{"compound": "orthorhombic TiMoCo", "space_group": "Ima2, no. 46", "system": "Pt at the Co position, substitution level 1/8", "method": "DFT-LDA", "average DOS within approximately ±0.4 eV of the Fermi level [states/eV per atom]": 1.065}
{"compound": "cubic Cr₃Si", "space_group": "Pm3̄n, no. 223", "system": "neutral antisite Si on the Cr sublattice, periodic cell with 32 atoms", "method": "TPSS", "average DOS within approximately ±0.4 eV of the Fermi level [states/eV per atom]": 0.686}
{"compound": "monoclinic TaMo₃S₆Se₂", "space_group": "Pm, no. 6", "method": "r²SCAN+D3(BJ)", "remark": "doubtful", "average DOS within approximately ±0.4 eV of the Fermi level [states/eV per atom]": 0.233}
{"compound": "rhombohedral GaAlPSb", "space_group": "R3m, no. 160", "system": "Te at the Sb position (next to 1 Al and 3 Ga), substitution level 1/8", "method": "DFT (PBE)", "average DOS within approximately ±0.4 eV of the Fermi level [states/eV per atom]": 0.126}
{"compound": "MgCu2-type ZrV₂", "system": "W at the Zr position, substitution level 1/8", "method": "SCAN", "remark": "doubtful", "average DOS within approximately ±0.4 eV of the Fermi level [states/eV per atom]": 1.566}
{"compound": "tetragonal NaZnSb", "space_group": "P4/nmm, no. 129", "system": "Au at the Zn position, substitution level 1/8", "method": "DFT-LDA", "average DOS within approximately ±0.4 eV of the Fermi level [states/eV per atom]": 0.176}
{"compound": "rhombohedral ordered Ga₀.₅Al₀.₅", "space_group": "R3̄m, no. 166", "system": "Hg at the Ga position, substitution level 1/25", "method": "DFT-LDA", "remark": "doubtful", "average DOS within approximately ±0.4 eV of the Fermi level [states/eV per atom]": 0.365}
{"compound": "NbTiN2", "space_group": "P3m1", "method": "WC", "average DOS within approximately ±0.4 eV of the Fermi level [states/eV per atom]": 0.624}
{"compound": "hexagonal MoNbS₂Se₂", "space_group": "P6̄m2, no. 187", "system": "P at the Se position, substitution level 1/8", "method": "GFN1-xTB (tight binding)", "average DOS within approximately ±0.4 eV of the Fermi level [states/eV per atom]": 0.624}
{"compound": "NbWTi2O8", "space_group": "Pm", "system": "neutral O vacancy (site 3 of 8), 24-atom cell", "method": "DFT-LDA", "average DOS within approximately ±0.4 eV of the Fermi level [states/eV per atom]": 0.487}
{"compound": "orthorhombic AgAuCu₂Al₈", "space_group": "C222, no. 21", "method": "r2SCAN meta-GGA", "average DOS within approximately ±0.4 eV of the Fermi level [states/eV per atom]": 0.306}
{"compound": "Ag2Ti2SiGe", "space_group": "Pmn21", "system": "neutral Si-on-Ag antisite (next to 2 Ag, 3 Ge, 1 Si and 6 Ti), 24-atom cell", "method": "r2SCAN meta-GGA", "average DOS within approximately ±0.4 eV of the Fermi level [states/eV per atom]": 0.592}
{"compound": "orthorhombic LiIr₃", "space_group": "Imm2, no. 44", "method": "DFT (PBEsol)", "average DOS within approximately ±0.4 eV of the Fermi level [states/eV per atom]": 0.692}
{"compound": "tetragonal ThGeSe", "space_group": "I4/mmm, no. 139", "method": "DFT (PBEsol)", "average DOS within approximately ±0.4 eV of the Fermi level [states/eV per atom]": 0.232, "Voigt–Reuss–Hill shear modulus [GPa]": 56.56, "VRH Young's modulus [GPa]": 142.6, "elastic stiffness coefficient c11 [GPa]": 167.5, "elastic stiffness coefficient c12 [GPa]": 70.12, "elastic stiffness coefficient c13 [GPa]": 65.97}
{"compound": "tetragonal CaMnSi", "space_group": "P4/nmm, no. 129", "method": "vdW-DF2", "average DOS within approximately ±0.4 eV of the Fermi level [states/eV per atom]": 0.746, "near-EF spin polarization [%]": -16.51, "maximum local spin moment [Bohr magnetons]": 2.040, "expt.": "ordered moment 3.27 μB (powder, for Mn, neutron diffraction)"}
{"compound": "rhombohedral Si₇C₃Ge₄", "space_group": "R3m, no. 160", "system": "P at the Ge position (next to 4 Si), 8.33% P substitution", "method": "DFT (PBEsol)", "average DOS within approximately ±0.4 eV of the Fermi level [states/eV per atom]": 0.158}